{"compound": "Be4CdS5", "space_group": "I-4m2", "method": "DFT-PBEsol", "formation energy [eV/atom]": -0.97}
{"compound": "Bi3ScS3Te3", "space_group": "Pm", "method": "HSE06+D3(BJ)", "calculated smallest direct gap [eV]": 1.468, "hole mass (harmonic mean over directions) [m_e]": 0.195}
{"compound": "Rb2CsPF6", "space_group": "R3", "method": "mBEEF", "volume [Å³/atom]": 21.3}
{"compound": "PbAg2SiSTe3", "space_group": "Cm", "method": "DFT-PBEsol", "calculated band gap [eV]": 0.63}
{"compound": "Pd2Cu2Zn intermetallic", "space_group": "I4/mmm", "method": "DFT-PBEsol", "formation energy [eV/atom]": -0.30}
{"compound": "titanium tantalum vanadium carbide (Ti2TaVC4)", "space_group": "P2/m", "method": "N12-SX", "calculated band gap [eV]": 0.00}
{"compound": "cubic tin(II) telluride", "system": "+1% axial strain in the [110] direction", "method": "PET-MAD-S 1.6 (machine-learned potential)", "energy relative to the unstrained cell [meV/atom]": 0.392, "uniaxial stress, positive in tension [GPa]": 0.371}
{"compound": "KCsAsH", "space_group": "P3m1", "method": "B1WC", "lowest optical phonon at the zone centre (negative if imaginary) [cm⁻¹]": 43.49}
{"compound": "thallium vanadium selenide (Tl3VSe4)", "space_group": "I-43m", "system": "(111) plane strained biaxially by +4.5%", "method": "DFT-r2SCAN", "remark": "without LO-TO splitting", "highest zone-center phonon frequency [cm-1]": 373, "expt.": "unstrained Tl3VSe4 (I-43m): highest zone-centre phonon = 366 cm⁻¹ (at 300 K, by Raman spectroscopy)"}
{"compound": "SnGaInSrO6", "space_group": "R3", "system": "lattice parameters set to SrAlInSnO6 values", "method": "DFT-r2SCAN", "remark": "without LO-TO splitting", "highest zone-center phonon frequency [cm-1]": 702}
{"compound": "Pd5Pb intermetallic", "space_group": "R32", "method": "OFR2", "volume [Å³/atom]": 15.9}
{"compound": "Nb2MoZn intermetallic", "space_group": "P4/mmm", "method": "HSEsol", "remark": "doubtful", "mean Fermi velocity [10⁵ m/s]": 5.258}
{"compound": "cesium potassium telluride (CsKTe)", "space_group": "F-43m", "method": "DFT (LDA)", "calculated band gap [eV]": 1.80}
{"compound": "barium ruthenium indium oxide (Ba2RuInO6)", "space_group": "Fm-3m", "system": "(111) plane strained biaxially by +1.5%", "method": "B1WC", "remark": "not the ground state", "largest spin moment on one atom [μB]": 2.030}
{"compound": "Mo4Cr intermetallic", "space_group": "P-1", "method": "rSCAN", "density of states within about 0.4 eV of the Fermi level [states/eV per atom]": 0.658}
{"compound": "HgTe", "space_group": "P3221", "system": "+2% biaxial strain in the (11-20) plane, other dimensions held", "method": "DFT-r2SCAN", "lowest optical phonon at the zone centre (negative if imaginary) [cm⁻¹]": 20.51}
{"compound": "YScGe2", "space_group": "Pm", "method": "LDA (VWN)", "density of states within about 0.4 eV of the Fermi level [states/eV per atom]": 0.552}
{"compound": "IrSb2", "space_group": "Fm-3m", "method": "DFT-r2SCAN", "electron-phonon coupling constant λ": 0.523, "electrons' mean free path at 300 K [nm]": 9.115}
{"compound": "GdAgTe2", "space_group": "P-421m", "method": "DFT-PBEsol", "volume [Å³/atom]": 28.7}
{"compound": "ordered Cs0.75Rb1.25Se", "space_group": "Pm", "method": "DFT-PBEsol", "lowest optical phonon at the zone centre (negative if imaginary) [cm⁻¹]": 21.57, "mean electronic relative permittivity": 4.023, "long-wavelength refractive index (mean over directions)": 2.006}
{"compound": "BiBr3", "space_group": "C2/m", "system": "-0.5% biaxial strain in the (001) plane", "method": "rVV10", "calculated smallest direct gap [eV]": 2.453}
{"compound": "Ag4Al intermetallic", "space_group": "Immm", "system": "external pressure of 5 GPa", "method": "PET-OMAD-S (machine-learned potential)", "lowest optical phonon at the zone centre (negative if imaginary) [cm⁻¹]": 61.51}
{"compound": "anatase titanium dioxide", "space_group": "I41/amd", "method": "DFT-PBEsol", "volume [Å³/atom]": 11.3, "expt.": "volume = 11.35 Å³/atom (298 K, diffraction)"}
{"compound": "Bi4Te4SeS", "space_group": "P2/m", "method": "r²SCAN+rVV10", "mean electron effective mass [m_e]": 0.11}
{"compound": "ordered Ag2ZnIn0.5Ga0.5", "space_group": "Cmmm", "method": "rMS-RPBEl", "density of states within about 0.2 eV of the Fermi level [states/eV per atom]": 0.282}
{"compound": "Hf3Zn intermetallic", "space_group": "P4/mmm", "method": "DFT (LDA)", "lowest optical phonon at the zone centre (negative if imaginary) [cm⁻¹]": 86.65}
{"compound": "TaNb4Mo intermetallic", "space_group": "Cmmm", "system": "[100] axis strained by +2%, remaining dimensions unchanged", "method": "vdW-DF3-opt2", "calculated band gap [eV]": 0.00}
{"compound": "In6TeS12", "space_group": "R-3", "method": "DFT-HSE06", "remark": "doubtful: it relaxed to a cell whose proportions differ from the given one's by over 8%", "volume [Å³/atom]": 25.0}
{"compound": "ordered AlSnSe1.5S0.5", "space_group": "Fmm2", "method": "OFR2", "volume [Å³/atom]": 25.0}
{"compound": "zirconium carbide (ZrC2)", "space_group": "P6/mmm", "method": "AM05", "formation energy [eV/atom]": 0.59}
{"compound": "zinc cadmium indium sulfide (Zn3Cd2In2S8)", "space_group": "F222", "system": "(001) plane strained biaxially by -3.6%", "method": "DFT-PBEsol", "energy relative to the unstrained cell [meV/atom]": 13.35, "mean in-plane stress, positive in tension [GPa]": -2.755}
{"compound": "NbCo3Al2 intermetallic", "space_group": "P4/mmm", "method": "DFT-r2SCAN", "volume [Å³/atom]": 12.1}